DFT results

[PBE+D3(BJ)] rhombohedral Re3WS4Se4 (space group R3m): theoretical density = 9.049 g/cm³, average nearest-neighbor distance = 2.438 Å, lattice constant a = 6.348 Å, unit cell dimension c = 18.72 Å, avg. distance from W to its 6 NNs = 2.483 Å, avg. distance from Re to its 6 NNs = 2.467 Å
[PBEsol] cubic Li4Ag8Zn3Ga (space group Pm-3m): theoretical density = 7.990 g/cm³, average nearest-neighbor distance = 2.687 Å, lattice constant a = 6.218 Å, avg. distance from Ga to its 8 NNs = 2.702 Å, avg. distance from Zn to its 8 NNs = 2.689 Å
[PBE] orthorhombic ordered Sn0.1875Si0.1875Ge0.625 (space group Imm2): theoretical density = 4.772 g/cm³, average nearest-neighbor distance = 2.475 Å, lattice constant a = 8.308 Å, b-axis lattice constant = 8.312 Å, unit cell dimension c = 11.76 Å, avg. distance from Sn to its 4 NNs = 2.633 Å
[r2SCAN] orthorhombic NaAgSc2TeSe3 (space group Pmmm): theoretical density = 5.343 g/cm³, average nearest-neighbor distance = 2.809 Å, lattice constant a = 5.617 Å, b-axis lattice constant = 5.681 Å, unit cell dimension c = 5.700 Å, avg. distance from Te to its 6 NNs = 2.833 Å
[PBE] hexagonal LuYIr6BC3 (space group P-6m2): theoretical density = 15.36 g/cm³, average nearest-neighbor distance = 2.343 Å, lattice constant a = 5.384 Å, unit cell dimension c = 6.305 Å, avg. distance from B to its 6 NNs = 2.251 Å, avg. distance from C to its 6 NNs = 2.202 Å
[PBEsol] orthorhombic Si3Ge2C3 (space group Fmm2): theoretical density = 4.189 g/cm³, average nearest-neighbor distance = 1.986 Å, lattice constant a = 6.664 Å, b-axis lattice constant = 6.746 Å, unit cell dimension c = 9.367 Å, avg. distance from Si to its 4 NNs = 2.095 Å
[PBEsol] rhombohedral NaLiTaNbO6 (space group R3): theoretical density = 5.853 g/cm³, average nearest-neighbor distance = 1.969 Å, lattice constant a = 5.341 Å, unit cell dimension c = 13.77 Å, avg. distance from Li to its 6 NNs = 2.211 Å, avg. distance from Na to its 6 NNs = 2.408 Å
[r2SCAN+D3(BJ)] monoclinic TaNbW2SeS7 (space group Pm): theoretical density = 6.882 g/cm³, average nearest-neighbor distance = 2.440 Å, lattice constant a = 5.659 Å, b-axis lattice constant = 3.260 Å, unit cell dimension c = 12.36 Å, β (conventional cell) = 90.09 deg
[PBE] cubic Ba3CdO4 (space group Pm-3m): theoretical density = 5.988 g/cm³, average nearest-neighbor distance = 2.732 Å, lattice constant a = 5.464 Å, avg. distance from Ba to its 6 NNs = 2.732 Å, avg. distance from Cd to its 6 NNs = 2.732 Å
[PBE] monoclinic Al2ScGaO6 (space group Cm): theoretical density = 4.271 g/cm³, average nearest-neighbor distance = 1.893 Å, lattice constant a = 11.17 Å, b-axis lattice constant = 3.002 Å, unit cell dimension c = 6.379 Å, β (conventional cell) = 105.9 deg
[PBE] monoclinic GaAl5AsP5 (space group Cm): theoretical density = 3.575 g/cm³, average nearest-neighbor distance = 2.528 Å, lattice constant a = 13.31 Å, b-axis lattice constant = 3.618 Å, unit cell dimension c = 8.658 Å, β (conventional cell) = 104.5 deg
[PBE] Fe6Co4NiPd (space group I4/mmm): theoretical density = 8.560 g/cm³, average nearest-neighbor distance = 2.474 Å, lattice constant a = 3.857 Å, unit cell dimension c = 19.19 Å, avg. distance from Ni to its 14 NNs = 2.750 Å, avg. distance from Pd to its 14 NNs = 2.751 Å
[LDA] monoclinic Y4HfZrSi2O14 (space group Cm): theoretical density = 4.867 g/cm³, average nearest-neighbor distance = 1.843 Å, lattice constant a = 11.21 Å, b-axis lattice constant = 9.052 Å, unit cell dimension c = 6.763 Å, β (conventional cell) = 115.8 deg
[PBEsol] monoclinic In2AlGaP4 (space group Cm): theoretical density = 4.119 g/cm³, average nearest-neighbor distance = 2.412 Å, lattice constant a = 13.84 Å, b-axis lattice constant = 8.005 Å, unit cell dimension c = 6.555 Å, β (conventional cell) = 90.06 deg
[r2SCAN] cubic RbKTiCl6 (space group F-43m): theoretical density = 2.645 g/cm³, average nearest-neighbor distance = 2.604 Å, lattice constant a = 9.890 Å, avg. distance from K to its 12 NNs = 3.499 Å, avg. distance from Rb to its 12 NNs = 3.499 Å
[PBEsol] orthorhombic GdCo2Ni3 (space group Cmmm) (remark: not the ground state): theoretical density = 9.481 g/cm³, average nearest-neighbor distance = 2.447 Å, lattice constant a = 4.698 Å, b-axis lattice constant = 8.561 Å, unit cell dimension c = 3.930 Å, avg. distance from Co to its 6 NNs = 2.376 Å
[PBEsol] MnSnO3 (space group R32) (remark: not the ground state): theoretical density = 6.173 g/cm³, average nearest-neighbor distance = 2.072 Å, lattice constant a = 5.372 Å, unit cell dimension c = 14.32 Å, avg. distance from Mn to its 6 NNs = 2.187 Å
[r2SCAN] triclinic NaAg3Ge2S6 (space group P1): theoretical density = 4.141 g/cm³, average nearest-neighbor distance = 2.320 Å, lattice constant a = 6.326 Å, b-axis lattice constant = 7.019 Å, unit cell dimension c = 7.053 Å, avg. distance from Ag to its 4 NNs = 2.578 Å
[PBEsol] NbC (space group I4/mmm): theoretical density = 7.919 g/cm³, average nearest-neighbor distance = 2.223 Å, avg. distance from Nb to its 6 NNs = 2.224 Å [lab value: NbC (cubic, Fm-3m): density = 7.82 g/cm³ (298 K)]
[PBEsol] Ga4Al2Sb2PN3 (space group Pm): theoretical density = 4.944 g/cm³, average nearest-neighbor distance = 2.081 Å, lattice constant a = 6.995 Å, b-axis lattice constant = 3.308 Å, unit cell dimension c = 9.439 Å, β (conventional cell) = 92.99 deg
[PBE+D3(BJ)] monoclinic In6Se3TeS2 (space group Cm): theoretical density = 5.259 g/cm³, average nearest-neighbor distance = 2.627 Å, lattice constant a = 6.979 Å, b-axis lattice constant = 12.08 Å, unit cell dimension c = 8.674 Å, β (conventional cell) = 105.2 deg
[PBEsol] rhombohedral In2ScAlO6 (space group R3): theoretical density = 5.876 g/cm³, average nearest-neighbor distance = 1.985 Å, lattice constant a = 5.275 Å, unit cell dimension c = 13.99 Å, avg. distance from In to its 6 NNs = 2.200 Å
[PBE] Na3AsP2H18 (space group P-3m1): theoretical density = 1.709 g/cm³, average nearest-neighbor distance = 1.658 Å, lattice constant a = 6.448 Å, unit cell dimension c = 6.042 Å, avg. distance from P to its 6 NNs = 1.507 Å, avg. distance from As to its 6 NNs = 1.634 Å
[PBE] A15 Nb3Ga: theoretical density = 8.350 g/cm³, average nearest-neighbor distance = 2.664 Å, lattice constant a = 5.175 Å, avg. distance from Nb to its 14 NNs = 3.007 Å [lab value: a = 5.17 Å (arc-melted, annealed)]
[PBEsol] monoclinic PbSi2C2Sn (space group Cm): theoretical density = 6.241 g/cm³, average nearest-neighbor distance = 2.087 Å, lattice constant a = 21.05 Å, b-axis lattice constant = 3.229 Å, unit cell dimension c = 6.358 Å, β (conventional cell) = 90.87 deg
[PBEsol] monoclinic Cs2NaLiH4O4 (space group Cm): theoretical density = 3.038 g/cm³, average nearest-neighbor distance = 1.466 Å, lattice constant a = 9.429 Å, b-axis lattice constant = 7.825 Å, unit cell dimension c = 6.357 Å, β (conventional cell) = 122.0 deg
[r2SCAN] HgZn3Te3Se (space group Cm): theoretical density = 6.211 g/cm³, average nearest-neighbor distance = 2.593 Å, lattice constant a = 16.08 Å, b-axis lattice constant = 4.306 Å, unit cell dimension c = 7.484 Å, β (conventional cell) = 117.6 deg
[PBE] monoclinic Ga5AlSb5P (space group Cm): theoretical density = 4.951 g/cm³, average nearest-neighbor distance = 2.588 Å, lattice constant a = 22.39 Å, b-axis lattice constant = 4.323 Å, unit cell dimension c = 7.462 Å, β (conventional cell) = 109.4 deg
[PBEsol] monoclinic MgZnSi2O6 (space group Cm): theoretical density = 3.941 g/cm³, average nearest-neighbor distance = 1.706 Å, lattice constant a = 12.73 Å, b-axis lattice constant = 2.898 Å, unit cell dimension c = 5.608 Å, β (conventional cell) = 100.0 deg
[r2SCAN] C14 ScOs2: theoretical density = 14.23 g/cm³, average nearest-neighbor distance = 2.693 Å, lattice constant a = 5.166 Å, unit cell dimension c = 8.590 Å, avg. distance from Sc to its 16 NNs = 3.077 Å [lab value: a = 5.179, c = 8.484 Å (hexagonal Laves C14, MgZn2-type, 300 K, powder XRD)]
[PBEsol] rhombohedral In2O3: theoretical density = 7.209 g/cm³, average nearest-neighbor distance = 2.133 Å, lattice constant a = 5.518 Å, unit cell dimension c = 14.55 Å, avg. distance from In to its 6 NNs = 2.197 Å [lab value: density = 7.311 g/cm³ (hexagonal), a = 5.487, c = 14.51 Å (diffraction)]
[PBEsol] AlIn3 (space group I4/mmm): theoretical density = 6.556 g/cm³, average nearest-neighbor distance = 3.160 Å, lattice constant a = 4.752 Å, unit cell dimension c = 8.334 Å, avg. distance from In to its 12 NNs = 3.227 Å, avg. distance from Al to its 12 NNs = 3.227 Å